First-principles data

| Crystal | Space group | System | Functional | Average volume per atom [A^3/atom] | observed |
|---|---|---|---|---|---|
| NbCo6Ti5 | Cmmm | - | r2SCAN meta-GGA | 13.5 | - |
| rock-salt ScSe | Fm-3m | - | DFT (PBEsol) | 19.7 | volume 20.09 Å³/atom (diffraction) |
| Cd3MgS2Te2 | Pmm2 | - | r2SCAN meta-GGA | 29.4 | - |
| Ba2Sc2O5 | P4/mmm | external pressure of 6 GPa | DFT (PBEsol) | 14.7 | - |
| Mg3ZnSe2Te2 | Pmm2 | - | r2SCAN+SOC | 28.8 | - |
| La6Zn4CdSi | Cmmm | - | HSE06 hybrid DFT | 27.3 | - |
| V3MoC4 | P4/mmm | - | DFT (PBEsol) | 9.1 | - |
| Hg3SeTe2 | Cm | Cm atomic arrangement | DFT (PBEsol) | 32.7 | - |
| MgGeP2 | I-42d | +2% equibiaxial strain in (001) | PET-OMat-S (machine-learned potential) | 22.9 | - |
| AgRu | P4/mmm | - | DFT (PBEsol) | 14.9 | - |
| Cu2MgI4 | Cmmm | - | r2SCAN meta-GGA | 27.9 | - |
| K3NbSe2Te2 | Fmm2 | - | r2SCAN+rVV10+SOC | 35.1 | - |
| Hg3S2Se | P6_3mc | +2% equibiaxial strain in (0001) | Stillinger-Weber (force field) | 26.6 | - |
| anticotunnite Mg2Si | - | external pressure of 8 GPa | r2SCAN meta-GGA | 17.5 | Mg2Si (Fm-3m) at ambient pressure: volume 21.22 Å³/atom (diffraction) |
| Ca2CuO3 | Immm | - | WC | 12.3 | volume 12.56 Å³/atom (diffraction) |
| WPt5 | P4/mmm | - | r2SCAN meta-GGA | 15.4 | - |
| LiS | P63/mmc | +1.5% biaxial strain in the (0001) plane | DFT (PBEsol) | 16.3 | - |
| Mg3MnO4 | Pmmm | +0.8% equibiaxial strain in (010) | PET-OMat-S (machine-learned potential) | 10.2 | - |
| CdHg3Zn3Te7 | R3m | - | Stillinger-Weber (force field) | 31.3 | - |
| Ti2Te3 | R-3 | +1.5% equibiaxial strain in (10-10) | DFT (PBEsol) | 24.3 | - |
| TaTiCo2 | P4/mmm | uniaxially strained by -4.5% along [001] | r2SCAN meta-GGA | 13.3 | - |
| NiSnCl6 | R-3 | - | optB88-vdW | 22.4 | - |
| BaCuGa3 | I4mm | +2.4% biaxial strain in the (001) plane | PET-OMat-S (machine-learned potential) | 22.5 | - |
| V2Ir | I4/mmm | - | DFT (PBEsol) | 13.2 | - |
| Sc4IrCu3 | I4/mmm | I4/mmm ordered phase, 42% dissimilar pairs | PET-MAD-S 1.6 (machine-learned potential) | 16.9 | - |
| Cd3PbS3Se | P4/mmm | - | DFT (PBEsol) | 21.9 | - |
| ZrTiCo2 | Fm-3m | -1.6% equibiaxial strain in (111) | N12 | 14.1 | - |
| Nb10Pb7 | P-31m | -1.6% equibiaxial strain in (0001) | HISS | 20.3 | - |
| MgHgS2 | P3m1 | - | PBEsol+D3(BJ) | 23.4 | - |
| Pb6CdSnTe8 | P2/m | - | r2SCAN meta-GGA | 33.7 | - |
| Cr2TiTaN4 | Cm | - | DFT (PBEsol) | 9.2 | - |
| BaIn2O4 | P2_1/m | +0.8% equibiaxial strain in (100) | DFT (PBEsol) | 15.8 | unstrained BaIn2O4 (P21/c): volume 14.68 Å³/atom (diffraction) |